First-principles data

## gamma-InSe, -0.8% uniaxial strain along [11-20]
SevenNet-l3i5+D3(BJ) (machine-learned potential) results
average volume per atom: 29.7 Å3/atom

## BaMnSb (P4/nmm)
HSE results
remark: not the ground state
magnetic moment: 1.36 μ_B/atom

## HfTaGa (No. 129)
r²SCAN results
E_f: -0.40 eV atom⁻¹

## ordered Ga0.2Al0.8P0.4As0.6 (No. 119)
LDA results
average volume per atom: 21.3 Å3/atom

## ordered CuScS1.5Te0.5 (No. 5)
r²SCAN results
Sc–neighbour distance averaged over the 4 closest atoms: 2.566 angstrom

## B2 TiRu, -3% uniaxial strain along [111]
OFR2 results
average DOS within approximately ±0.2 eV of the Fermi level: 0.235 states/eV per atom
average Fermi velocity: 7.293 10⁵ m/s
E(ε) − E(0): 11.22 meV/atom
σ_uniaxial (tensile > 0): -8.206 GPa

## zinc-blende GaSb (F-43m), at 1 GPa
PET-OMAD-S (machine-learned potential) results
incompressibility: 53 GPa
measured: GaSb (F-43m) at ambient pressure: bulk modulus 56.14 GPa (298 K, isothermal)

## Ba2NH (No. 164)
HISS+SOC results
average volume per atom: 22.9 Å3/atom
measured: Ba2NH (R-3m): volume 23.97 Å³/atom (293 K, diffraction)

## Mg2WPt3 (No. 123)
HSE results
remark: doubtful: it includes the strain energy of another functional's geometry
E_f: -0.69 eV atom⁻¹

## NaCaLuH6 (No. 174), -1.5% biaxial strain in the (0001) plane
PET-OMat-S (machine-learned potential) results
average volume per atom: 10.6 Å3/atom

## Mg3Er (No. 225)
GGA-PBEsol results
remark: without LO-TO splitting
top zone-centre optical mode: 228 cm-1

## ordered Hg0.2Zn0.8Se0.4Te0.6 (No. 160), +2.4% uniaxial strain along [11-20], other dimensions held
PET-OMat-S+D3(BJ) (machine-learned potential) results
remark: without LO-TO splitting
top zone-centre optical mode: 211 cm-1

## Pt3Ni2 (No. 12)
r²SCAN results
lowest optical phonon frequency at Γ (imaginary shown as negative): 93.55 cm-1

## Ta2MoPt (Fm-3m)
r²SCAN results
remark: without LO-TO splitting
top zone-centre optical mode: 218 cm-1

## Ru3RhSn8 (No. 89), -1% biaxial strain in the (100) plane
GGA-PBEsol results
length of lattice vector c: 5.636 angstrom
calculated density: 9.866 g/cm³
average nearest-neighbor distance: 2.761 angstrom
minimum first-shell coordination distance d_min of Sn: 2.753 angstrom
longest Sn bond length in the first coordination shell: 3.525 angstrom
out-of-plane strain ε⊥ for the (100) orientation: 0.720 %

## V3PdAu (No. 42)
r²SCAN+SOC results
average DOS within approximately ±0.4 eV of the Fermi level: 0.814 states/eV per atom

## TiSnS3Te (No. 156)
LDA results
average volume per atom: 21.4 Å3/atom

## CoAlF6 (No. 148)
PET-OMat-S (machine-learned potential) results
remark: without LO-TO splitting
top zone-centre optical mode: 627 cm-1

## LaPtSi (I41md), -1.5% biaxial strain in the (001) plane
SCAN+rVV10 results
average DOS within approximately ±0.2 eV of the Fermi level: 0.593 states/eV per atom
average in-plane stress (tensile positive): -2.614 GPa

## InSbSeTe2 (No. 12)
BEEF-vdW results
average volume per atom: 32.7 Å3/atom

## scheelite-type HfSiO4
GGA-PBEsol results
remark: without LO-TO splitting
top zone-centre optical mode: 886 cm-1
measured: HfSiO4 (I41/amd): highest zone-centre phonon 1022 cm⁻¹ (powder, Raman spectroscopy)

## epsilon-Ti2N, -3% biaxial strain in the (110) plane, other dimensions held
GFN1-xTB (tight binding) results
lowest optical phonon frequency at Γ (imaginary shown as negative): -153.1 cm-1

## NiPt (No. 221)
vdW-DF3-opt2 results
remark: doubtful
average Fermi velocity: 2.909 10⁵ m/s

## Ta3RuCd2 (No. 123)
vdW-DF results
average DOS within approximately ±0.2 eV of the Fermi level: 0.923 states/eV per atom